Simulation summary

| Compound | Symmetry | expt. | Theory | Remark | Result |
|---|---|---|---|---|---|
| CsMgCl3·6H2O | C2/c | - | r²SCAN | - | electrons per atom (filled shells, Cl 3p) 5.7; band centre from the valence band top (filled shells, Cl 3p) -0.44 eV |
| CsTlSnCl6 | P312 | - | r²SCAN+rVV10 | - | electron effective mass 2.60 electron masses |
| C5H9Br4FeN2 | P21 | - | r²SCAN+rVV10 | - | mean spins with what they induce (Fe) 5 μB |
| Pd5CuGe | C2/c | - | r²SCAN | - | quadrupole coupling size (Ge) 33.3 MHz; highest NQR line (Ge) 5.34 MHz |
| TaMo2Te6 | C2/m | - | HSE | - | computed band gap 0.0 eV |
| FrReCl6 | C2/c | - | HSE | - | computed band gap 0.9 eV |
| GdBi2O4Br | P4/mmm | - | HSE | - | computed least direct gap 2.83 eV; computed band gap with spin-orbit coupling 2.02 eV |
| WPd6Zn | P4/mmm | - | r²SCAN | - | states at the Fermi level per eV per atom of its element (W 5d) 1.28; states at the Fermi level per eV per atom of its element (Pd 4d) 0.15; states at the Fermi level per eV per atom of its element (Zn 3d) 0.003 |
| PtSe | P42/mmc | - | r²SCAN with spin–orbit coupling | - | valence spin splitting 0.00 meV; valence spin splitting coefficient α 0.00 eV Å; conduction spin splitting 0.00 meV; conduction spin splitting coefficient α 0.00 eV Å |
| K2Sn(BO3)2 | R-3m | - | r²SCAN | - | mean Bader basin volume (K) 17.3 Å³; mean Bader basin volume (Sn) 9.5 Å³; mean Bader basin volume (B) 1.7 Å³; mean Bader basin volume (O) 15.0 Å³ |
| Sc2Pt3In2 | C2/m | - | r²SCAN | - | volume 20 Å³ per atom |
| EuAu3 | Cmcm | - | r²SCAN | - | magnetic moment 0.0 μB per atom |
| Mg5NiZn4 | P4/mmm | - | r²SCAN | - | resistivity times mean free path along worst axis 12.7 ×10⁻¹⁶ Ω m² |
| MgV5O10 | P1 | - | r²SCAN+U | - | bulk modulus 149 GPa |
| K6NpO6 | R-3 | - | r²SCAN+U | - | mean Bader charge (K) 0.81 e; mean Bader charge (Np) 2.74 e; mean Bader charge (O) -1.27 e |
| EuNpO4 | R-3m | - | r²SCAN+U | - | plasma frequency 0.55 eV; rms Fermi velocity 0.81 ×10⁵ m/s; resistivity times mean free path 171 ×10⁻¹⁶ Ω m²; lowest plasma frequency 0.26 eV; highest plasma frequency 0.65 eV; resistivity times mean free path along best axis 127 ×10⁻¹⁶ Ω m² |
| Sc4ZnC2Bi | P-6m2 | - | r²SCAN | - | elastic constant (C11) 186 GPa; elastic constant (C12) 62.7 GPa; elastic constant (C13) 51.2 GPa; elastic constant (C33) 125 GPa; elastic constant (C44) 40.7 GPa |
| Cs2Ag2SeS | P21/m | - | r²SCAN+rVV10 | - | hole mass (along b) 2.0 m_e; hole mass (at 3° from c) 2.3 m_e; hole mass (at 3° from the normal to the bc plane) 8.4 m_e |
| Ag3MnSc3S8 | R-3m | - | r²SCAN with spin–orbit coupling | - | magnetic anisotropy constant 0.020 MJ/m³; magnetic anisotropy energy 0.037 meV per magnetic atom |
| CaSnN2 | Pna21 | CaSnN2 (R-3m): band gap 2.3 eV (UV-vis diffuse reflectance) | HSE | - | computed least direct gap 2.47 eV; computed band gap with spin-orbit coupling 2.48 eV; computed least direct gap with spin-orbit coupling 2.48 eV |
| Nb3I7Br | Cm | - | r²SCAN+rVV10 shifted to the HSE06 gap | - | refractive index at long wavelengths 3.01; electronic permittivity 9.05; refractive index at 589 nm 3.22; birefringence at long wavelengths 0.549; birefringence at 589 nm 0.726; onset of direct absorption at 1 per μm 1.00 eV |
| PdSiSb | P21/c | - | r²SCAN | - | states at the Fermi level per eV per atom of its element (Pd 4d) 0.032; states at the Fermi level per eV per atom of its element (Si 3p) 0.053; states at the Fermi level per eV per atom of its element (Sb 5s) 0.009; states at the Fermi level per eV per atom of its element (Sb 5p) 0.084 |
| CsCaUBr6 | P-31c | - | HSE | - | computed least direct gap 3.33 eV |
| neodymium oxytungstate | C2/c | volume 13.86 Å³/atom (diffraction) | r²SCAN | - | volume 14 Å³ per atom |
| Ti5Pd3 | P4/mmm | - | r²SCAN | - | log moment slope with log volume 2.09; hydrostatic bulk modulus 150 GPa |
| K2Sn2Si2O7 | P-3m1 | - | r²SCAN | - | hole mass (in the ab plane) 2.1 m_e; hole mass (along c) 1.6 m_e |
| Sc6SiAs2S3 | C2/m | - | r²SCAN | - | plasma frequency 4.21 eV; rms Fermi velocity 6.76 ×10⁵ m/s; resistivity times mean free path 19.4 ×10⁻¹⁶ Ω m²; lowest plasma frequency 4.11 eV; highest plasma frequency 4.26 eV; resistivity times mean free path along best axis 18.5 ×10⁻¹⁶ Ω m² |
| La4GeTe3 | Cmmm | - | r²SCAN+rVV10 | - | mean Bader charge (La) 1.54 e; mean Bader charge (Ge) -1.95 e; mean Bader charge (Te) -1.40 e |
| CaNi2P4 | I4/mmm | - | r²SCAN | - | reflectance (450 nm) 37 %; reflectance (550 nm) 41 %; reflectance (633 nm) 39 %; reflectance (650 nm) 38 % |
| Sm2Ta2O7Cl2 | C2/m | - | HSE | 4f levels left out | computed band gap 4.7 eV |
| Ca2Ni2Ge | C2/c | - | r²SCAN | - | resistivity times mean free path along worst axis 40.9 ×10⁻¹⁶ Ω m² |
| La2RhZn6 | P-3m1 | - | r²SCAN | - | mean interband ε2 from 800 to 2500 nm 44 |